ScSe3O9 (No. 9); r2SCAN; field gradient Vzz (Sc): 1.66 ×10²¹ V/m²; field gradient's asymmetry (Sc): 0.54; quadrupole coupling size (Sc): 8.82 MHz; highest NQR line (Sc): 1.83 MHz
PtV2C (No. 194); r2SCAN; width of hyperbolic range: 0.00 eV; mean interband ε2 from 800 to 2500 nm: 41
SnCaS2F (No. 129); r²SCAN+rVV10; electrons per atom (filled shells, Sn 5s): 1.5; band centre from the Fermi level (filled shells, Sn 5s): -6.91 eV; electrons per atom (filled shells, Sn 5p): 1.4; band centre from the Fermi level (filled shells, Sn 5p): -3.79 eV; electrons per atom (filled shells, S 3p): 4.8; band centre from the Fermi level (filled shells, S 3p): -2.84 eV
Ga4In3Mg2 (No. 2); r2SCAN; mean Bader basin volume (Mg): 7.5 Å³; mean Bader basin volume (In): 27.3 Å³; mean Bader basin volume (Ga): 24.3 Å³
Cu2Ti (No. 191); r2SCAN; formation energy: -0.11 eV/atom
ZnAl2 (I4/mmm); r2SCAN; formation energy: 0.03 eV/atom
Zr4GeC2Sb (No. 187); r2SCAN; states at Fermi level with spin-orbit coupling: 0.48 per eV per atom
Ag (No. 166); r2SCAN (remark: metallic, and in good metals electrons carry most of the heat); electronic thermal conductivity by Wiedemann Franz at 300 K: 360 W/(m K); bulk over shear modulus: 3.47; longitudinal sound speed: 3.72 km/s; transverse sound speed: 1.70 km/s; mean sound speed: 1.91 km/s; Debye temperature: 220 K; minimum lattice thermal conductivity: 0.59 W/(m K); vs experiment: Ag (Fm-3m): longitudinal speed of sound 3600 m/s (typical value), transverse speed of sound 1.59 km/s (293 K, isotropic solid), mean speed of sound 1.817 km/s (Debye average of CRC Handbook measured speeds); Ag (fcc, Fm-3m): Debye temperature 215 K (298 K)